Simulation summary

cubic perovskite BaNbO3 (Pm-3m) | PBEsol+DMFT | largest lasting moment of a d shell in the paramagnet 0.196 μB | largest instantaneous moment of a d shell 1.488 μB
tetragonal gallium aluminum nitride Ga6AlN7 (I-4m2), carbon dopant on a nitrogen site (C_N) (site 2 of 4), 14.3% C doping | DFT-HSE06 (remark: doubtful: the run may have ended in a false, metastable or unconverged electronic or spin state) | computed widest gap near the Fermi level 1.709 eV | net spin moment of the cell 0.000 μB | largest spin moment on one atom 0.000 μB
rhombohedral gadolinium copper oxide GdCuO2 (R-3m), (11-20) facet, 5.4-Å-thick slab | DFT-HSE06 | ionization energy 4.21 eV
hexagonal zirconium cobalt carbide ZrCoC (P-62m), (10-10) facet, 5.1-Å-thick slab | HSE12s | density of states within about 0.2 eV of the Fermi level 0.296 states/eV per atom | largest spin moment on one atom 2.319 μB
BaMgO2 (Pnma), (001) surface, 12.0 Å film | rigid-ion Morse (force field) (remark: doubtful) | surface energy 1.06 J/m2
HfCuGaAl (Pmmm), Zn substituting for Ga, 1 in 8 | DFT-HSE06 | substitution energy 0.64 eV
monoclinic ordered Si0.5Ge0.25Sn0.25 (P2/m), (100) facet, slab thickness 20.0 Å, H-passivated | DFT-HSE06 | ionization energy 4.39 eV
monoclinic Pt-Ni-Cu compound PtNiCu6 (C2/m), (010) facet, 3.6-Å-thick slab | DFT-HSE06 | work function 4.72 eV
tetragonal Nb-Au compound Nb2Au (P4/nmm), (100) facet, 5.0-Å-thick slab | HISS+SOC | work function 3.80 eV
rhombohedral CrCl3, two-dimensional crystal, 1L | vdW-DF-cx | computed band gap 1.73 eV; vs expt.: CrCl3 (2D monolayer of edge-sharing CrCl6 octahedra, R-3): band gap 2.68 eV (monolayer, film, 4.3 K, scanning tunnelling spectroscopy)
monoclinic HfTaW2Si4C8 (Cm) | DFT-PBEsol | computed band gap 0.00 eV
Sc4Ir7Ge6 (Im-3m) | r²SCAN+SOC | density of states within about 0.4 eV of the Fermi level 0.390 states/eV per atom
orthorhombic Sr-Pt-Zn-Ga compound Sr2PtZn3Ga4 (C222), aluminum dopant on a zinc site (Al_Zn) (5-fold site), 1/9 substitution | DFT-r2SCAN | density of states within about 0.4 eV of the Fermi level 0.400 states/eV per atom
hexagonal aluminum oxide Al2O3 (P6_3/mmc), neutral aluminum vacancy (V_Al) (6-fold site), cell size N_atoms = 40 | r²SCAN+D3(BJ) | net spin moment of the cell 3 μB | largest spin moment on one atom 0.455 μB
hexagonal KLiSO4 | DFT-r2SCAN | lattice constant a 5.111 Å | lattice constant c 8.709 Å; vs expt.: a = 5.142, c = 8.634 Å (diffraction)
2H-MoS2 (P6_3/mmc), lithium dopant on a molybdenum site (Li_Mo), 1/8 substitution | optB88-vdW (remark: doubtful: it includes the strain energy of another functional's geometry) | substitution energy 4.13 eV